DFT results

With GGA-PBEsol, we obtain for Hf2Si (space group I4/mcm) a cell volume per atom of 18.2 Å3/atom. Calculations on Al2BAs3 (space group I-4m2) with GGA-PBE yield a cell volume per atom of 20.2 Å3/atom. Calculations on Al3PAs2 (space group P3m1) (+1% biaxial strain in the (10-10) plane) with PET-OMat-S+D3(BJ) (machine-learned potential) yield a cell volume per atom of 22.2 Å3/atom. Calculations on rocksalt TaC with GGA-PBEsol yield a cell volume per atom of 10.9 Å3/atom. Measurements on TaC (Fm-3m) find a volume of 11.04 Å³/atom (diffraction). Calculations on PtHfSi (space group Pnma) with PET-OMAD-S (machine-learned potential) yield a cell volume per atom of 15.8 Å3/atom. When it is measured, the volume is 15.91 Å³/atom (diffraction). Calculations on B2NP (space group Amm2) (uniaxial strain ε = -3% along [100]) with PBE+D3(BJ) yield a cell volume per atom of 10.2 Å3/atom. Calculations on hexagonal diamond Si (space group P63/mmc) with GGA-PBEsol yield a cell volume per atom of 20.0 Å3/atom. As measured, Si (Fd-3m) has a volume of 20.02 Å³/atom (298 K, diffraction). With GGA-PBE, we obtain for Mg2Si (space group Fm-3m) (uniaxial strain ε = -2.25% along [110]) a cell volume per atom of 21.1 Å3/atom. In experiments on unstrained Mg2Si (Fm-3m), the volume is 21.22 Å³/atom (diffraction). With GGA-PBEsol, we obtain for Pd (space group Fm-3m) (-1.2% uniaxial strain along [001]) a cell volume per atom of 14.5 Å3/atom. When unstrained Pd (Fm-3m) is measured, the volume is 14.75 Å³/atom (diffraction). With PET-MAD-S 1.6+D3(BJ) (machine-learned potential), we obtain for cubic CdS (space group F-43m) a cell volume per atom of 25.0 Å3/atom. In the lab, it shows a volume of 24.81 Å³/atom (diffraction). With GGA-PBEsol, we obtain for ordered Ga0.5Al0.5N (space group R-3m) (uniaxial strain ε = +1.6% along [0001]) a cell volume per atom of 9.0 Å3/atom. Calculations on ordered BeTe0.5S0.5 (space group P-4m2) with GGA-PBE yield a cell volume per atom of 18.4 Å3/atom. With PET-OMat-S (machine-learned potential), we obtain for Al2HgC2 (space group P-3m1) a cell volume per atom of 13.7 Å3/atom. With PET-MAD-S 1.6+D3(BJ) (machine-learned potential), we obtain for zincblende SiC (20 GPa) a cell volume per atom of 9.4 Å3/atom. Experimentally, SiC (F-43m) at ambient pressure has a volume of 10.35 Å³/atom (diffraction). Calculations on Pt (space group Fm-3m) (at 20 GPa) with r²SCAN yield a cell volume per atom of 14.4 Å3/atom. Experimentally, Pt (Fm-3m) at ambient pressure has a volume of 15.08 Å³/atom (diffraction). With rigid-ion Morse (force field), we obtain for rhombohedral TiBaO3 (uniaxial strain ε = +3% along [0001]) (remark: doubtful) a cell volume per atom of 13.1 Å3/atom. In experiments on unstrained TiBaO3 (R3m), the volume is 12.83 Å³/atom (diffraction).